Simulation summary

Compound & Space group & System & Method & Remark & Result & measured \\
\hline
α-Hg2MoO4 & C2/c & +1.6% uniaxial strain along [001] & rev-vdW-DF2 & - & m_h* (harmonic average over directions) 0.559 mₑ; E_strain 0.704 meV per atom; longitudinal stress in uniaxial tension (+) or compression (−) 0.964 GPa & - \\
wurtzite ZnO & P63mc & -0.8% biaxial strain in the (0001) plane & HSE06@PBE & - & calculated band-gap energy 2.58 eV & unstrained ZnO (hexagonal, P63mc): band gap 3.3 eV \\
B20 NiSi & P2_13, No. 198 & - & LDA & - & electronic density of states near the Fermi level (within about 0.2 eV) 0.331 states/eV per atom & - \\
PbIn4Te7 & P-3m1, No. 164 & with the lattice vectors of PbBi4Te7 & PBE+D3(BJ) & - & average nearest-neighbor distance ⟨d_NN⟩ 3.034 angstrom; average distance from the In site to its 6 nearest neighbors 3.079 angstrom & - \\
Au3Cu5Sb8 & P-3m1, No. 164 & (0001)-plane biaxial strain: +2% & PBEsol & - & mean atomic volume 20.9 Å³ per atom & - \\
Zr2RhAuSn2 & R3m, No. 160 & - & MACE-MPA-0 (machine-learned potential) & - & minimum optical phonon frequency ω_min at the Γ point (imaginary modes negative) 68.68 cm-1 & - \\
ordered Mg0.5Zn0.5Se0.5Te0.5 & R3m, No. 160 & - & PET-OMat-S (machine-learned potential) & - & compression modulus 43 GPa & - \\
IrCo3 & Cmc2_1, No. 36 & (001)-plane biaxial strain: -0.8% & PBE & - & electronic density of states near the Fermi level (within about 0.2 eV) 1.159 states/eV per atom; spin polarisation near the Fermi level -14.94 %; largest on-site spin moment 1.706 μB; E_strain 2.398 meV per atom; mean in-plane normal stress in the tension-positive convention -3.548 GPa & - \\
ZrPtS2Se2 & P2/m, No. 10 & - & rev-vdW-DF2 & doubtful & electron band mass 0.47 mₑ & - \\
InGaAlAs3 & Cm, No. 8 & - & HSE06@PBE & - & calculated E_g^dir 1.250 eV & - \\
W3ZrSe8 & P-6m2, No. 187 & - & PBE+D3(BJ) & - & compression modulus 51 GPa & - \\
Co2ZrSi2 & I4/mmm, No. 139 & - & PBE & doubtful: it includes the strain energy of another functional's geometry & formation energy -0.79 eV per atom & - \\
La2ScAlO6 & P4/mmm & at 10 GPa & PBEsol & - & calculated band-gap energy 3.02 eV & - \\
Sr2PbRuO6 & I4/m, No. 87 & - & PBEsol & - & magnetic moment 0.25 μB/atom & - \\
CuFeSe2 & P-42m, No. 111 & (001)-plane biaxial strain: +1.5% & SevenNet-0 (machine-learned potential) & - & mean atomic volume 21.2 Å³ per atom & unstrained CuFeSe2 (P-42c): volume 21.12 Å³/atom (diffraction) \\
MoTaC2 & P-3m1, No. 164 & - & PBE & - & electronic density of states near the Fermi level (within about 0.2 eV) 0.584 states/eV per atom; ⟨v_F⟩ 3.829 10⁵ m/s & - \\
Sn3CuO4 & P4mm, No. 99 & - & PBEsol & - & electronic density of states near the Fermi level (within about 0.2 eV) 0.214 states/eV per atom & - \\
nickeline (NiAs) & P6_3/mmc, No. 194 & uniaxially strained by +2.25% along [11-20] & PET-MAD-S 1.6 (machine-learned potential) & - & E_strain 3.155 meV per atom; longitudinal stress in uniaxial tension (+) or compression (−) 3.283 GPa & - \\
AlB2N3 & P6_3mc, No. 186 & +1% (0001) biaxial strain, out-of-plane dimension fixed & GW (G0W0@PBEsol) & - & calculated band-gap energy 5.40 eV & - \\
MnFeCo6 & Fm-3m, No. 225 & - & PBE & - & mean atomic volume 11.1 Å³ per atom & - \\
ε-FeSi & P213 & - & SevenNet-l3i5 (machine-learned potential) & - & mean atomic volume 11.0 Å³ per atom & - \\
FeNi7 & Cmmm, No. 65 & uniaxial [001] strain of +2.4%, laterally clamped & PBEsol & - & calculated band-gap energy 0.00 eV & - \\
Sn3Si4C3Ge4 & R3m, No. 160 & - & PBEsol & - & calculated band-gap energy 0.00 eV & - \\
zinc-blende HgSe & F-43m & -2.4% biaxial strain in the (111) plane & PET-MAD-S 1.6 (machine-learned potential) & without LO-TO splitting & ω_max(Γ) 126 cm-1 & unstrained HgSe (F-43m): highest zone-centre phonon 133 cm⁻¹ (90 K, Raman scattering) \\
1T-PtS2 & P-3m1 & - & rev-vdW-DF2 & - & mean atomic volume 18.1 Å³ per atom & volume 18.26 Å³/atom (diffraction) \\
Cd4ZnS3Se2 & R3m & +2.4% biaxial strain in the (0001) plane & r2SCAN & - & lattice parameter a 4.250 angstrom; unit-cell edge length c 50.42 angstrom; density 4.858 g/cc; average nearest-neighbor distance ⟨d_NN⟩ 2.542 angstrom; minimum distance from Se to its nearest neighbors 2.446 angstrom; maximum first-shell bond length around selenium 2.648 angstrom & - \\
Pb2HfSnO6 & P4/mmm, No. 123 & - & r²SCAN+rVV10 & - & formation energy -2.21 eV per atom & - \\
La2Co3 & Cmce & +2% biaxial strain in the (001) plane, other dimensions held & PET-OMat-S (machine-learned potential) & - & E_strain 6.183 meV per atom; mean in-plane normal stress in the tension-positive convention 2.452 GPa & - \\
WCl6 & Im-3m, No. 229 & - & r²SCAN+rVV10 & - & mean atomic volume 33.9 Å³ per atom & WCl6 (R-3): volume 25.50 Å³/atom (diffraction) \\
α-cristobalite GeO2 & - & +1.6% (110) biaxial strain, out-of-plane dimension fixed & HSE06@PBE & - & calculated E_g^dir 5.294 eV & unstrained GeO2 (rutile, P42/mnm): band gap 4.68 eV \\
MgNiSe2 & Cm, No. 8 & - & PET-OMat-S (machine-learned potential) & - & shear modulus (VRH average) 12.66 GPa; Hill-averaged Young's modulus 34.90 GPa & - \\
PdCo3 & P-6m2 & - & MACE-MPA-0 (machine-learned potential) & - & C44 70.49 GPa; Hill-averaged Poisson ratio 0.302; longitudinal acoustic velocity (polycrystalline average) 5.634 km s⁻¹; aggregate shear-wave velocity V_S 3.000 km s⁻¹; θ_D from the mean sound velocity 433.5 K & - \\